## V9TiRe2 (space group Cmmm)
PET-OMat-S (machine-learned potential) results
mean atomic volume: 13.8 Å3/atom

## tetragonal Ca1 La3 Mg2 (space group P4/mmm)
GGA-PBEsol results
remark: doubtful
intraband plasma frequency ω_p (E ∥ c): 1.194 eV

## rhombohedral Al1 Ga1 La2 (space group R3m)
r2SCAN+D3(BJ) results
formation enthalpy: -0.42 eV/atom

## chalcopyrite ZnSiN₂, (110) biaxial strain, ε = +3%
r²SCAN results
total energy per atom referenced to zero strain: 25.05 meV per atom
mean biaxial stress (tension positive): 12.61 GPa

## rhombohedral F6 Ge4 S1 (space group R3)
r2SCAN+D3(BJ) results
formation enthalpy: -1.79 eV/atom

## cubic Ca1 Ga1 Sr1 Zn1 (space group F4̄3m)
GGA-PBEsol results
calculated density: 4.228 g/cm3
mean distance to the closest neighbouring atom: 3.224 Å
lattice constant a: 7.446 Å
average nearest-neighbor distance at the 8-coordinate Zn site: 3.224 Å

## cubic Al1 Au1 Li1 Sc1 (space group F4̄3m)
LDA results
reciprocal of the direction-averaged inverse hole effective mass: 0.440 m_0

## cubic SrFeO₃
GGA-PBEsol results
remark: without LO-TO splitting
highest optical phonon frequency at Γ: 538 cm^-1
experiment: highest zone-centre phonon 559 cm⁻¹ (cubic perovskite, 300 K, far-infrared ellipsometry)

## monoclinic Al1 Au1 Cd1 Te3 (space group Cm)
GAM results
computed E_gap: 0.00 eV

## Pt2CuGa (space group P4/mmm)
r²SCAN results
lattice constant a: 3.965 Å
lattice parameter c: 3.551 Å
calculated density: 15.57 g/cm3
mean distance to the closest neighbouring atom: 2.661 Å

## tetragonal Pb1 Se5 Sr4 (space group I4/m)
GGA-PBEsol results
B_0: 47 GPa

## rhombohedral Ga2 O3 (space group R3̄), P = 3 GPa
HSE06 results
computed direct band gap: 4.993 eV
experiment: Ga2 O3 (β, C2/m) at ambient pressure: smallest direct gap 4.9 eV (ARPES)

## cubic Cd4 Ge1 O8 Si1 (space group F4̄3m)
LDA results
computed E_gap: 0.88 eV

## cubic Cu1 Ni4 Sc1 (space group F4̄3m), P = 2 GPa
HISS results
near-Fermi-level density of states (DOS, window half-width ≈ 0.2 eV): 0.396 states/eV per atom

## tetragonal Ag1 Au2 Ga1 (space group P4/mmm), lattice fixed to that of Pd₂AgGa
GGA-PBEsol results
phonon-limited in-plane resistivity ρ_ab at 300 K: 5.329 uOhm cm
phonon resistivity ρ_ph parallel to c at T = 300 K: 6.195 uOhm cm
electron-phonon coupling constant λ: 0.346
electronic mean free path at T = 300 K: 15.90 nm

## orthorhombic As2 Ba1 Cd1 Sr1 (space group Cmc2₁), -3% biaxial (001) strain at constant perpendicular cell length
HSE06 results
mean distance to the closest neighbouring atom: 2.863 Å
min. Sr–1NN distance: 3.018 Å
distance from strontium to the furthest atom in its first coordination sphere: 3.575 Å

## rhombohedral F6 Fr1 Ru1 (space group R3̄)
r²SCAN results
mean atomic volume: 18.5 Å3/atom

## orthorhombic Au2 Ga1 In3 Ti2 (space group Fmmm)
r2SCAN+SOC results
mean atomic volume: 18.3 Å3/atom

## SnPbSi2O8 (space group Cmm2)
HSE06 results
B_0: 226 GPa

## hexagonal Al1 Mg2 Pd1 (space group P6₃/mmc)
EAM (force field) results
C44: 18.88 GPa
Poisson's ratio (Hill): 0.367
v_L (polycrystal): 4.760 km/s
transverse sound velocity v_t of the polycrystalline aggregate: 2.183 km/s
Debye temperature Θ_D from the average sound velocity: 269.5 K

## tetragonal O2 Sr1 Zn1 (space group P4/mmm)
MS-PBEl results
near-Fermi-level density of states (DOS, window half-width ≈ 0.2 eV): 0.071 states/eV per atom

## NbMoSi4 (space group C2/m)
r²SCAN results
near-Fermi-level density of states (DOS, window half-width ≈ 0.2 eV): 0.266 states/eV per atom

## monoclinic Se4 Sn2 Ta1 Te2 (space group C2/m), (001) biaxial strain, ε = -0.5%
rVV10 results
mean atomic volume: 28.2 Å3/atom

## Mg2LaZn2 (space group I4/mmm)
SevenNet-l3i5 (machine-learned potential) results
mean atomic volume: 22.9 Å3/atom

## orthorhombic In1 S3 Sb1 (space group Cmc2₁)
LDA results
mean atomic volume: 22.6 Å3/atom

## Zr6Si2Al (space group P-62m)
PET-OMAD-S (machine-learned potential) results
polycrystalline shear modulus in the Voigt-Reuss-Hill approximation: 44.09 GPa
polycrystalline Young's modulus (Hill): 116.8 GPa
C11: 174.4 GPa
C12: 85.15 GPa
C13: 89.05 GPa
C33: 130.4 GPa

## monoclinic Hf1 O4 Zr1 (space group Pc), (001) biaxial strain, ε = +0.5%
GGA-PBEsol results
remark: without LO-TO splitting
highest optical phonon frequency at Γ: 713 cm^-1

## YLa (space group P-3m1)
r²SCAN results
remark: doubtful
near-Fermi-level density of states (DOS, window half-width ≈ 0.2 eV): 1.813 states/eV per atom
Fermi-surface average of v_F: 2.022 10⁵ m/s

## MoAl3Cu2 (space group P4/mmm)
EAM (force field) results
remark: doubtful: it relaxed to a cell whose proportions differ from the given one's by over 8%
lowest q = 0 optical phonon frequency ν_opt (minus sign if imaginary): 69.34 cm^-1

## Y2GaAl (space group P4/mmm)
LDA results
mean atomic volume: 21.5 Å3/atom

## rhombohedral In1 N1 Zn2 (space group R3̄m)
GGA-PBEsol results
intrinsic resistivity at 300 K: 32.4 uOhm cm

## tetragonal Al1 Cu1 In4 Se8 (space group P4̄2m)
GGA-PBEsol results
B_0: 33 GPa